C6H11I3N2 (P-1): theory against experiment

Volume. Measurements give 13.83 Å³/atom (100 K, diffraction). Calculations give 13.42 Å³/atom with r2SCAN+rVV10.